Calculated properties

AlInCTe [R3m, #160] by DFT (LDA) (remark: doubtful: it includes the strain energy of another functional's geometry) => formation enthalpy 0.26 eV atom⁻¹
TiOCl [Pmmn, #59], free-standing 2D crystal, 1-layer by MACE-MPA-0 (machine-learned potential) (remark: doubtful: it includes the strain energy of another functional's geometry) => formation enthalpy -2.47 eV atom⁻¹
SnNb3Se2S6, free-standing 2D crystal by DFT-PBEsol => formation enthalpy -0.78 eV atom⁻¹
CuNi2Co [Pmm2, #25] by DFT-PBEsol => formation enthalpy 0.06 eV atom⁻¹
Al4BSbAs4 [Imm2, #44] by PBE+D4 (remark: doubtful: it includes the strain energy of another functional's geometry) => formation enthalpy -0.20 eV atom⁻¹
Al2InN2As [P3m1, #156] by DFT-PBEsol => formation enthalpy -0.35 eV atom⁻¹
PdTe2 [Pa-3, #205] by DFT-PBE (remark: doubtful: it includes the strain energy of another functional's geometry) => formation enthalpy -0.25 eV atom⁻¹ [experiment: PdTe2 (P-3m1): formation enthalpy = -75.75 kJ/mol, or -0.2617 eV/atom (298.15 K, solution calorimetry)]
NbTa2N5 [Cmc21, #36] by MACE-MPA-0 (machine-learned potential) => formation enthalpy -1.01 eV atom⁻¹
Zn5S2Se2Te [R3m, #160] by DFT-PBEsol => formation enthalpy -0.63 eV atom⁻¹
rucklidgeite (Bi2PbTe4) [R-3m, #166], free-standing 2D crystal, 1-layer by PET-OMat-S (machine-learned potential) (remark: doubtful: it includes the strain energy of another functional's geometry) => formation enthalpy -0.27 eV atom⁻¹
GaIn3Se3S [Pm, #6] by PET-OMat-S+D3(BJ) (machine-learned potential) => formation enthalpy -0.53 eV atom⁻¹
ordered Hf0.5Zr0.5Si [P21/m, #11] by DFT-PBE => formation enthalpy -0.88 eV atom⁻¹
ordered Hf0.5Ti0.5O2 [I41/a, #88] by MACE-MPA-0 (machine-learned potential) => formation enthalpy -3.44 eV atom⁻¹ [experiment: HfTiO4 (orthorhombic alpha-PbO2 type, disordered, Pbcn): formation enthalpy = -2034 kJ/mol (powder, 298 K, oxide-melt solution calorimetry with tabulated oxide enthalpies)]
NiPdCo2 [Pmmm, #47] by SevenNet-0 (machine-learned potential) => formation enthalpy 0.10 eV atom⁻¹
SnGeSe3S [Pm] by r²SCAN+D3(BJ) (remark: doubtful: it includes the strain energy of another functional's geometry) => formation enthalpy -0.31 eV atom⁻¹
BiTeCl [P63mc, #186] by RPBE+D3 (remark: doubtful: it includes the strain energy of another functional's geometry) => formation enthalpy -0.64 eV atom⁻¹ [experiment: formation enthalpy = -165.2 kJ/mol (298 K, from decomposition vapour pressure data)]
Ni3Pt2Co3 [P4mm, #99] by AM05 (remark: doubtful: it includes the strain energy of another functional's geometry) => formation enthalpy -0.04 eV atom⁻¹
ReAuO4 [I41/a, #88] by LAK (remark: doubtful: it includes the strain energy of another functional's geometry) => formation enthalpy -1.24 eV atom⁻¹
NiPdAl4O8 [F-43m] by DFT-PBEsol (remark: doubtful) => formation enthalpy -2.17 eV atom⁻¹
HfSnSiGeO8 [I-4] by DFT (r2SCAN) => formation enthalpy -2.59 eV atom⁻¹
RhMnP4 [P2/m, #10] by DFT (LDA) => formation enthalpy -0.70 eV atom⁻¹
LuGaO3 [R3c] by MACE-MPA-0 (machine-learned potential) => formation enthalpy -2.87 eV atom⁻¹
B1 BaTe by MACE-MPA-0 (machine-learned potential) => formation enthalpy -1.81 eV atom⁻¹ [experiment: formation enthalpy = -266 kJ/mol (NaCl type (B1), 298 K)]
α-MoSi2 by DFT-PBE (remark: doubtful: it includes the strain energy of another functional's geometry) => formation enthalpy -0.49 eV atom⁻¹ [experiment: formation enthalpy = -131 kJ/mol (298 K, thermochemical tables)]